DFT results

ordered TiGa0.5Al0.5 (space group Cmmm, no. 65), -0.75% (100) biaxial strain | DFT-LDA | electronic density of states near the Fermi level (within about 0.2 eV) 0.843 states/eV per atom | ⟨v_F⟩ 3.206 10⁵ m/s
CuPdPtSn (space group F-43m, no. 216) | rSCAN | electronic density of states near the Fermi level (within about 0.2 eV) 0.387 states/eV per atom | ⟨v_F⟩ 9.081 10⁵ m/s
O6SnSrTi2 (space group Fm-3m, no. 225) | GGA-PBE | bulk modulus B_0 173 GPa
O2Sn (space group P3221, no. 154) | r²SCAN | formation energy per atom -1.45 eV per atom [measured: O2Sn (tetragonal, P42/mnm): formation enthalpy = -580.7 kJ/mol, or -2.006 eV/atom (298 K)]
LaN3O6 (space group R3m, no. 160), -2.4% (0001) biaxial strain | MACE-MPA-0 (machine-learned potential) (remark: doubtful: it relaxed to a cell whose proportions differ from the given one's by over 8%) | strain energy per atom 4.353 meV/atom | average in-plane stress (tensile positive) -2.012 GPa
ScAlO3 (space group R3), R3 order with 71% unlike pairs | GGA-PBE (remark: doubtful: it includes the strain energy of another functional's geometry) | formation energy per atom -3.18 eV per atom
HfPdS4 (space group P2/m, no. 10) | rev-vdW-DF2 | mass density 5.702 g cm⁻³ | avg. NN distance r_NN 2.452 Å | unit-cell parameter a 5.650 Å | b 3.595 Å | cell parameter along the c axis 5.927 Å | lattice parameter β (conventional cell) 91.71 deg
FH6NaO6Te (space group R3, no. 146), -1.6% strain applied along the [0001] axis | GGA-PBE | average electron effective mass 0.74 m₀
InSn (space group C2/m, no. 12) | revPBE (remark: doubtful: it includes the strain energy of another functional's geometry) | formation energy per atom 0.07 eV per atom
perovskite BaO3Sn, -1% strain applied along the [001] axis | GLLB-SC | calculated E_g (direct) 2.764 eV [measured: unstrained BaO3Sn (cubic perovskite, Pm-3m): smallest direct gap = 3.1 eV (single crystal, optical transmission)]
BaMn2P2 (space group I4/mmm, no. 139) | GGA-PBEsol | V/N 17.7 Å³/atom
N3Sc2Y (space group P-3m1, no. 164) | SevenNet-l3i5 (machine-learned potential) | formation energy per atom -1.83 eV per atom
Ba5Bi3 (space group P63/mcm, no. 193), uniaxial [1-100] strain of +2%, laterally clamped | GGA-PBEsol | strain energy per atom 3.181 meV/atom | uniaxial normal stress (compression negative) 1.094 GPa
FeMnNi9Pd (space group P4mm, no. 99) | GGA-PBEsol | electronic density of states near the Fermi level (within about 0.4 eV) 1.116 states/eV per atom | spin polarisation near the Fermi level -37.75 % | max. atomic spin moment m_s 3.206 μ_B
ordered In0.5Al0.5Sb (space group R3m, no. 160) | r²SCAN | calculated bandgap energy 0.86 eV
LiMn11O17 (space group R3m, no. 160) | r²SCAN | total magnetic moment per atom 1.52 Bohr magnetons per atom
ZrRuP (space group Pnma), -1% uniaxial strain along [001] | r²SCAN | V/N 15.2 Å³/atom
LiPt (space group Pm-3m, no. 221) | GGA-PBE | mass density 13.08 g cm⁻³ | avg. NN distance r_NN 2.554 Å | unit-cell parameter a 2.949 Å | mean Pt-site bond distance (CN = 8) 2.554 Å
CaHgPbSe3 (space group P-6, no. 174) | TASK | average electron effective mass 0.64 m₀
O5SbTa (space group Pm, no. 6) | AM05 | average electron effective mass 0.48 m₀
CdO6Sn2Zn (space group R3, no. 146) | MACE-MPA-0 (machine-learned potential) | V/N 12.7 Å³/atom
ordered Ba0.5Sr0.5Ga4 (space group C2/m, no. 12), +2% strain applied along the [100] axis | PET-MAD-S 1.6 (machine-learned potential) | strain energy per atom 2.071 meV/atom | uniaxial normal stress (compression negative) 1.490 GPa
Li2TaNbO6 (space group R-3), -2% uniaxial strain along [1-100] | GGA-PBEsol | strain energy per atom 3.235 meV/atom | uniaxial normal stress (compression negative) -4.515 GPa
La2AuAgAl6 (space group P4mm), -2% uniaxial strain along [010] | GGA-PBEsol | mean transverse strain ε_trans 0.528 %
V2W3 (space group C2/m, no. 12), +2.4% strain applied along the [001] axis | GGA-PBEsol | V/N 14.7 Å³/atom
Ca2In2O5 (space group Pmm2) | SevenNet-l3i5 (machine-learned potential) | V/N 16.1 Å³/atom
Ge4PbSn5 (space group R3m, no. 160) | GFN1-xTB (tight binding) (remark: without LO-TO splitting) | highest Γ-point phonon frequency 238 cm^-1
Hf3Se4Te4Zr, atomically thin sheet, under an in-plane biaxial strain of +1.5% | HSE | electron affinity χ 4.63 eV
ordered Sn0.5Si0.5O2 (space group F-43m, no. 216) | GGA-PBEsol | VRH Poisson's ratio 0.403 | longitudinal acoustic velocity (polycrystalline average) 7.322 km s⁻¹ | polycrystalline shear wave velocity 2.951 km s⁻¹ | Debye temperature (elastic) 352.9 K
BiLiPb (space group F-43m, no. 216) | MACE-MPA-0 (machine-learned potential) | V/N 34.0 Å³/atom
ordered Cd0.625Zn0.375Te (space group Cm, no. 8) | Stillinger-Weber (force field) | frequency of the lowest Γ-point optical mode (negative values denote imaginary frequencies) 37.34 cm^-1
Bi3Cl3Pt4Tl2, atomically thin sheet | r²SCAN (remark: doubtful) | ionisation energy 5.28 eV